Computed values

[GGA-PBEsol] Rb3Cr3TeS5 [Cm, monoclinic]: bulk modulus B = 53 GPa
[LDA] ordered Ge1.5Sn1.5C [R3m, rhombohedral]: mean density of states in a window of roughly ±0.2 eV centred on EF = 0.189 states/eV per atom
[PET-OMat-S (machine-learned potential)] CsNa2BiBr6 [R3, rhombohedral], ε_biax = +2.4% in the (0001) plane, all other strains zero: energy difference ΔE with respect to the unstrained lattice = 3.624 meV/atom, ⟨σ∥⟩ (tension positive) = 0.614 GPa
[HSE] chalcopyrite silver indium selenide [I-42d, tetragonal], (110) biaxial strain, ε = +1.5%: atomic volume = 28.7 Å^3/atom [observed: unstrained AgInSe2 (I-42d): volume 27.27 Å³/atom (diffraction)]
[GGA-PBEsol] BeHg2Zn2Se5 [I-4m2, tetragonal], ε_[100] = -1.2%, uniaxial (remark: without LO-TO splitting): highest-frequency Γ mode without LO–TO splitting = 474 1/cm
[HISS] ZnTl2SnSb4 [I-42m]: atomic volume = 33.5 Å^3/atom
[PET-OMat-S (machine-learned potential)] GaB2N2P [I-4m2, tetragonal]: C44 = 173.2 GPa, polycrystalline Poisson's ratio ν (Hill average) = 0.188, empirically estimated Vickers hardness = 22.88 GPa, longitudinal wave velocity of the polycrystalline aggregate = 9.607 km s⁻¹, polycrystalline transverse sound velocity = 5.957 km s⁻¹, Debye temperature from elastic wave velocities = 915.5 K
[HSE] Pt6SnPb5 [R32, rhombohedral] (remark: without LO-TO splitting): highest-frequency Γ mode without LO–TO splitting = 174 1/cm
[r²SCAN] CsScO2 [R-3m]: atomic volume = 16.3 Å^3/atom
[BLYP] InAl4N2P3 [R3m, rhombohedral], (10-10) biaxial strain, ε = +3%: atomic volume = 19.0 Å^3/atom
[GGA-PBEsol] InMnGaF6 [P312, trigonal]: atomic volume = 16.3 Å^3/atom
[r²SCAN] tetragonal thallium indium ditelluride, pressurized to 4.5 GPa: atomic volume = 29.7 Å^3/atom [observed: TlInTe2 (I4/mcm) at ambient pressure: volume 32.38 Å³/atom (diffraction)]
[MACE-MPA-0 (machine-learned potential)] NaBaScWO6 [F-43m, cubic]: shear modulus (VRH average) = 76.04 GPa, Hill-averaged Young's modulus = 193.1 GPa, C11 = 252.6 GPa, C12 = 83.09 GPa, C44 = 70.72 GPa, polycrystalline Poisson's ratio ν (Hill average) = 0.270
[HSE] Ti3Si [Pm-3n, cubic], at the lattice parameters of V3Si: lowest optical phonon frequency at Γ (imaginary shown as negative) = 213.6 1/cm
[MACE-MPA-0 (machine-learned potential)] Ag6SbAsO8 [P23, cubic]: heat of formation = -0.72 eV/atom
[r2SCAN+D4] Cs2Al2SeS3 [Pm]: effective mass of electrons = 0.38 mₑ
[GGA-PBEsol] Cd2YSbO6 [R3, rhombohedral]: static dielectric constant κ = 16.6
[SevenNet-0 (machine-learned potential)] ScWN3 [R3c]: atomic volume = 11.6 Å^3/atom
[PBEsol on HSE06 bands + SOC] CuPt-ordered Ga2PAs [R3m], +0.5% biaxial strain in the (0001) plane (remark: doubtful): mobility of electrons along the normal to the strained plane at T = 300 K = 1133 cm²/(V s), out-of-plane hole mobility at 300 K (normal to the strain plane) = 181.8 cm²/(V s) [observed: GaP0.5As0.5 (alloy, F-43m): electron mobility 250 cm²/(V s) (single crystal, film, 1.5e+17 carriers per cm³, 300 K, epitaxial, n-type, Se, Te or Sn doped)]
[AM05] TiNbWN3 [P-6]: mean density of states in a window of roughly ±0.2 eV centred on EF = 0.070 states/eV per atom
[r²SCAN] ZrTiPt2Si2 [P-4m2, tetragonal], ε_biax = -2.4% in the (100) plane, all other strains zero: static dielectric constant κ = 19.7
[HSE] Ga4B2As3Sb3 [P3m1, trigonal], (0001) biaxial strain, ε = +0.5%: atomic volume = 22.8 Å^3/atom
[PBEsol+SOC] Mn2FeCoAl8 [I4/mmm, tetragonal]: net magnetization = 0.21 μB per atom
[HSEsol] LaPdSb [F-43m]: computed band gap = 0.60 eV